Crystal; Space group; System; experiment; Functional; Average volume per atom [Å3/atom]
rhombohedral La₅Th₃N₈; R-3m, rhombohedral; -; -; r2SCAN; 18.1
tetragonal Ca₂LaSnN; P4/mmm, tetragonal; -; -; r2SCAN; 24.5
CsCl-type ScIr; -; -; volume = 16.48 Å³/atom (diffraction); r2SCAN; 16.6
orthorhombic Mo₅Mn₆Si₈; Pnma, orthorhombic; -; -; r2SCAN; 13.0
rhombohedral La₂O; R-3m, rhombohedral; -; -; r2SCAN; 25.9
tetragonal AgCu₄Hg₈Ga₃S₁₆; I-4, tetragonal; -; -; r2SCAN; 22.2
hexagonal CaCuP; P6₃/mmc, hexagonal; -; -; r2SCAN+rVV10; 18.1
trigonal Sc₂ThN₃; P-3m1, trigonal; -; -; r2SCAN; 13.3
rhombohedral BaGdO₂; R-3m, rhombohedral; -; -; BEEF-vdW; 18.0
trigonal Zr₂O; P-31m, trigonal; spin-unpolarized; -; r2SCAN; 15.9
Ba2F5; R-3m; -; -; r2SCAN+rVV10; 17.7
monoclinic Nb₃Te₄S₂; C2/m, monoclinic; -; -; r2SCAN+D4; 25.1
cubic ScIr₂In; Fm-3m, cubic; -; -; r2SCAN; 16.5
rock-salt CaO; Fm-3m; -; volume = 13.92 Å³/atom (300 K, diffraction); r2SCAN+rVV10; 13.6
monoclinic MgScAlO₄; P2₁/m, monoclinic; -; -; r2SCAN; 10.8
Zr2NiAl3; R-3m; -; -; r2SCAN+rVV10; 16.5
orthorhombic Cu₂FeO₄; Imma, orthorhombic; -; -; r2SCAN+U; 10.2
Heusler Fe₂VAl; -; -; -; PBEsol; 11.2
Sr7ZnTi12O32; Cm; -; -; HSE06; 13.2
hexagonal ThPt₂Al; P6₃/mmc, hexagonal; spin-unpolarized; -; r2SCAN; 20.1
Zn2OSe; I-42d; -; -; r2SCANh; 16.3
rock-salt stannous telluride; -; -; volume = 31.55 Å³/atom (diffraction); optB86b-vdW; 32.1
antiperovskite K₃OBr; -; -; -; r2SCAN+rVV10; 27.3
NiAl35As36; P-3m1; -; -; r2SCAN; 18.0
tetragonal CrIr₂Zn; P4/mmm, tetragonal; -; -; r2SCAN; 13.6
tetragonal Cs₂NbSeBr₅; I4mm, tetragonal; -; -; HSE06+D3; 32.7
rhombohedral SrZr₄Se₈; R-3m, rhombohedral; -; -; r2SCAN+rVV10; 27.7
monoclinic YCuTe₂; P2/m, monoclinic; -; -; HSE06; 28.3
stannite CuZn2InS4; I-42m; -; -; r2SCAN; 20.4
hexagonal CaAcIn; P6₃/mmc, hexagonal; -; -; PBEsol; 33.4
tetragonal Zn₁₅Be₁₆GeSe₃₂; I-4, tetragonal; spin-unpolarized; -; B3LYP; 20.8
lisitsynite (KSi₂BO₆); -; -; volume = 12.23 Å³/atom (diffraction); r2SCAN; 12.2